First-principles data

Q: What does HSEsol give for L21 GaHfNi2?
A: The lattice constant a is 5.983 Å.
As measured, it has a = 6.045 Å (diffraction).